Simulation summary

InGa2As2Bi (P3m1) by GGA-PBE → theoretical density 5.889 g/cm^3, mean distance to the closest neighbouring atom 2.609 Å, lattice parameter a 4.279 Å, lattice constant c 10.90 Å, average nearest-neighbor distance at the 4-coordinate Bi site 2.844 Å
F6 K2 Tl1 W1 (Fm-3m) by PET-MAD-S 1.6 (machine-learned potential) (remark: without LO-TO splitting) → highest optical phonon frequency at Γ 507 1/cm
tetragonal perovskite barium titanate, same cell size and shape as PbTiO3 by B3PW91 → calculated bandgap 3.58 eV [measured: unstrained BaTiO3 (tetragonal, P4mm): band gap = 3.3 eV]
TiWCu2 (Pmm2), on the lattice of TiTaCu2 by GGA-PBE → mean distance to the closest neighbouring atom 2.702 Å, average nearest-neighbor distance at the 12-coordinate W site 2.766 Å
C3Si5 (Amm2) by PET-OMAD-S (machine-learned potential) → lowest ω_opt(Γ) (< 0 if imaginary) 135.4 1/cm
Al4 P1 S3 Sb1 (P-6m2), P = 8 GPa by GGA-PBE → relative volume change -9.092 %
Ba2 C1 Li2 S1 (P-6m2) by PET-MAD-S 1.6 (machine-learned potential) → lowest ω_opt(Γ) (< 0 if imaginary) 52.55 1/cm
Au4InBi (R3), -4.5% biaxial strain in the (0001) plane by r²SCAN (remark: doubtful) → total energy per atom referenced to zero strain 36.94 meV/atom
Cr1 Re1 S6 (P4/m), P = 10 GPa by GGA-PBEsol → relative volume change -6.762 %
Al1 O6 Sc3 (R3) by GGA-PBE (remark: doubtful) → directionally averaged hole effective mass (harmonic mean) 1.367 m₀
Ag2 Ni1 Sn1 (P4/nmm) by GGA-PBE → mean atomic volume 17.1 Å3/atom
rock-salt BaTe (Fm-3m), +3.6% uniaxial strain along [001] by GGA-PBEsol → lowest ω_opt(Γ) (< 0 if imaginary) 68.07 1/cm, average high-frequency dielectric constant 6.180, n_avg (long-wavelength limit, mean over directions) 2.486 [measured: unstrained BaTe (cubic, Fm-3m): refractive index = 2.44 (at 589 nm, 298 K); unstrained BaTe (rock-salt, Fm-3m): electronic permittivity = 5.66]
Hf1 O8 Si2 Zr1 (Amm2) by SCAN → electron effective mass m* 0.41 m₀
MnCu2SiO5 (P4/nmm) by r²SCAN → magnetic moment 0.33 Bohr magnetons per atom
B1 titanium carbide by GGA-PBE → Poisson's ratio (Voigt–Reuss–Hill average) 0.209, longitudinal sound speed in the polycrystalline material 10.06 km/s, v_t (polycrystal) 6.103 km/s, θ_D from the mean sound velocity 926.7 K, average electron speed at the Fermi level 5.707 10⁵ m/s [measured: Poisson's ratio = 0.19 (face centered cubic), longitudinal speed of sound = 10.12 km/s (ceramic, ultrasonic pulse-echo), transverse speed of sound = 6.1 km/s (ceramic, 96% dense, pulse-echo ultrasonic), Debye temperature = 923 K]
cotunnite (lead chloride) (Pnma), under biaxial strain of +1.2% in the (010) plane by GGA-PBEsol → lattice parameter a 7.631 Å, unit-cell parameter b 4.435 Å, lattice constant c 9.175 Å, theoretical density 5.950 g/cm^3, mean distance to the closest neighbouring atom 2.847 Å, smallest first-neighbour distance of lead 2.830 Å [measured: PbCl2 (Pnma): a = 7.605 Å (compiled crystal data, on the paper's own axes); unstrained PbCl2 (orthorhombic, Pnma): density = 5.9 g/cm³ (298 K)]